## YPtP2 (No. 119)
SevenNet-0 (machine-learned potential) results
modulus of rigidity (Hill average): 23.51 GPa
VRH Young's modulus: 66.18 GPa
elastic stiffness c11: 158.8 GPa
elastic stiffness c12: 79.60 GPa
elastic stiffness c13: 109.3 GPa
elastic stiffness c33: 176.9 GPa

## Sr3GeO5 (No. 215)
HSE06 hybrid DFT results
calculated direct band gap: 3.858 eV

## CaAuAs (No. 187), under uniaxial strain of +4.5% in the [1-100] direction, other dimensions fixed
HSE06 hybrid DFT results
remark: without LO-TO splitting
maximum zone-center phonon frequency (no LO-TO splitting): 153 cm⁻¹

## VNi (No. 11), under uniaxial strain of +1.6% in the [010] direction, other dimensions fixed
r2SCAN meta-GGA results
remark: without LO-TO splitting
maximum zone-center phonon frequency (no LO-TO splitting): 287 cm⁻¹

## Cd5S2SeTe2 (No. 160)
rMS-RPBEl results
average electron effective mass: 0.08 mₑ

## Mg3Zn3S2Te3Se (No. 8), under uniaxial strain of +2% in the [010] direction, other dimensions fixed
N12-SX results
calculated direct band gap: 2.597 eV

## CdZn4Se5 (No. 119), constrained to the MgZn4Se5 lattice
PET-MAD-S 1.6 (machine-learned potential) results
remark: without LO-TO splitting
maximum zone-center phonon frequency (no LO-TO splitting): 238 cm⁻¹

## Mg2CdP2 (No. 156)
DFT (PBEsol) results
remark: doubtful
average ε_∞: 11.88
directionally averaged long-wavelength refractive index: 3.447

## BaLaNi2Ru2Ge4 (No. 21)
optB88-vdW results
remark: doubtful: it includes the strain energy of another functional's geometry
formation energy: -0.49 eV per atom

## ZrInAl2 (No. 123)
DFT-LDA results
remark: doubtful
average Fermi velocity: 6.179 10⁵ m/s

## TiPdAu (No. 107)
DFT (PBEsol) results
lowest optical-branch frequency at the BZ center (negative for an imaginary mode): 136.0 cm⁻¹

## HfZr2Co3Ni3Ga3 (Imm2)
r2SCAN meta-GGA results
near-Fermi-level density of states (DOS, window half-width ≈ 0.4 eV): 0.263 states/eV per atom
near-E_F spin polarization: 36.76 %
largest local magnetic moment (spin contribution): 1.504 μB

## MgPt2Ni (No. 65)
MACE-MPA-0 (machine-learned potential) results
lowest optical-branch frequency at the BZ center (negative for an imaginary mode): 60.41 cm⁻¹

## HfTiIr4Zn2 (No. 123)
DFT-LDA results
remark: doubtful: it includes the strain energy of another functional's geometry
formation energy: -0.70 eV per atom

## In (R-3m)
r2SCAN meta-GGA results
volume per atom: 26.3 A^3/atom
expt.: In (I4/mmm): volume = 26.02 Å³/atom (diffraction)

## Sn5GeSi3C (No. 8)
optB88-vdW results
volume per atom: 26.0 A^3/atom